Calculated properties

Cd2Sn2S3Se (Cm) (on the lattice of Pb2Sn2S3Se) was studied in N12, where its computed smallest direct gap equals 0.974 eV.
Within PBE0, MgBeCd4Se2Te4 (C2) (-1% uniaxial strain along [010]) is found to have a computed smallest direct gap of 2.408 eV.
InScN2 (Pmmn, no. 59) (-1% uniaxial strain along [001]) was studied in DD-r2SCANH, where its computed smallest direct gap equals 3.260 eV.
Within HISS+SOC, CaSiTeO6 (P312, no. 149) is found to have a computed smallest direct gap of 6.735 eV.
KSiO2H (Cmcm) was studied in B3PW91, where its computed smallest direct gap equals 6.440 eV.
Mg5CaAs4 (P-3m1, no. 164) (-3% biaxial strain in the (10-10) plane) was studied in HSE06, where its computed smallest direct gap equals 2.009 eV, its energy relative to the unstrained cell equals 13.34 meV/atom and its mean in-plane stress, positive in tension equals -3.355 GPa.
CdCN2 (cadmium cyanamide) (R-3m, no. 166) (+1% biaxial strain in the (0001) plane, other dimensions held) was studied in MN12-SX, where its computed smallest direct gap equals 3.230 eV.
Cd4Mg2Se5Te (P3m1, no. 156) was studied in HISS, where its computed smallest direct gap equals 1.514 eV and its hole mass (harmonic mean over directions) equals 0.377 m_e.
Within PBE0, Hf2N2S (P-3m1, no. 164) (+2.25% uniaxial strain along [0001], other dimensions held) is found to have a computed smallest direct gap of 3.785 eV.
Within B3LYP, Ca4AsSeSCl (I-4m2, no. 119) (-0.5% uniaxial strain along [100]) is found to have a computed smallest direct gap of 2.657 eV.
Within DD-r2SCANH, InS (Fmm2) is found to have a computed smallest direct gap of 2.237 eV. Measurements on InS (Pnnm) find a smallest direct gap of 2.44 eV (single crystal, 300 K, optical measurements).
GaN (P42/mnm) (at 12 GPa) was studied in evGW@r2SCAN, where its computed smallest direct gap equals 3.978 eV. In the lab, GaN (wurtzite, P63mc) at ambient pressure shows a band gap of 3.51 eV (2 K).
Within r2SCAN0, antiperovskite SnCa3O is found to have a computed smallest direct gap of 1.231 eV.
Within GW (G0W0 from PBEsol), Sc2O2S (scandium oxysulfide) (P-3m1, no. 164) (-4.5% uniaxial strain along [0001], other dimensions held) is found to have a computed smallest direct gap of 4.402 eV.
Within HSE06, Tl2FBr (R-3m, no. 166) (on the lattice of Cs2FBr) is found to have a computed smallest direct gap of 3.625 eV.
Within HSE06, AlPS4 (aluminum thiophosphate) (I-4, no. 82) is found to have a computed smallest direct gap of 3.835 eV.
Al2Au2SeS3 (Cm, no. 8) (on the lattice of Au2Ga2SeS3) was studied in WC, where its computed smallest direct gap equals 2.314 eV.
In4SeS3 (Cm, no. 8) was studied in vdW-DF3-opt2, where its computed smallest direct gap equals 0.532 eV.
Within B3LYP, Ba4PoTe3 (Pm-3m, no. 221) (+1.6% biaxial strain in the (001) plane) is found to have a computed smallest direct gap of 2.693 eV.
Within LDA, vacancy-ordered double perovskite cesium tin(IV) bromide (Fm-3m, no. 225) is found to have a computed smallest direct gap of 1.225 eV.
PdRb2AsP (P21/m, no. 11) (-1.2% biaxial strain in the (001) plane) was studied in HSE06, where its computed smallest direct gap equals 1.827 eV.
Within rVV10, HfRb2I6 (R-3, no. 148) is found to have a computed smallest direct gap of 2.065 eV.
PbSe2 (I4/mcm) was studied in LAK, where its computed smallest direct gap equals 0.862 eV.
SnSr2I6 (C2/m, no. 12) (+3% biaxial strain in the (001) plane, other dimensions held) was studied in r2SCAN+rVV10, where its computed smallest direct gap equals 2.756 eV.